DFT results

## LiCr2O4 (Fd-3m, cubic)
r2SCAN+U results
shear modulus: 73 GPa
Young's modulus: 183 GPa

## Zn2FeScO5 (Pm, monoclinic)
r2SCAN+U results
net moment: 0.00 μB/atom

## AlW3N5 (Pmn21, orthorhombic)
r²SCAN results
bulk modulus: 280 GPa

## BeAl2SiN4 (Pmn21)
G₀W₀@r2SCAN results
theoretical least direct gap by G0W0 with spin-orbit coupling: 7.27 eV
theoretical excess of the least direct gap over the band gap by G0W0 with spin-orbit coupling: 0.02 eV

## CoGaAl (Cmcm, orthorhombic)
r²SCAN results
volume: 15.0 Å³/atom

## TiRuO4 (P-421m)
r2SCAN+U results
net moment: 0.00 μB/atom

## V3O5 (P-1, triclinic)
r2SCAN+U results
largest atomic moment: 1.53 μB
magnetisation: 0.71 T
lead of parallel spins over the best other order: 8 meV per magnetic atom
experimental value: V3O5 (P2/c): ordered moment 0.67 μB (for V, 1.5 K, neutron powder diffraction)

## RbCuHfS3 (Cmcm)
HSE06 results
theoretical band gap: 1.66 eV
experimental value: band gap 1.7 eV (powder, diffuse reflectance)

## ZrMnGe (Pnma), (101) surface
r²SCAN results
work function: 3.59 eV

## Nd2Tb4O8(O2) (P2/m)
r2SCAN+rVV10 results
density: 8.07 g/cm³
energy above competing phases: 30 meV/atom

## Cr2Se2IBr (Pmm2, orthorhombic)
r2SCAN+rVV10 results
density: 5.09 g/cm³
energy above competing phases: 11 meV/atom
cohesive energy: 3.48 eV/atom

## Ta3Se4 (Pnnm, orthorhombic)
r2SCAN+rVV10 results
volume: 19.4 Å³/atom

## Cs5Li3Al6TiF30 (Cm, monoclinic)
r²SCAN results
energy of formation: -3.65 eV/atom

## BeMoN2 (P63mc, hexagonal), (10-10) face
r²SCAN results
ionization energy: 3.91 eV

## AlMoO3 (R-3, rhombohedral)
r²SCAN results
bulk modulus: 229 GPa

## MnFeB (C2/c)
r²SCAN results
shear modulus: 140 GPa
Young's modulus: 336 GPa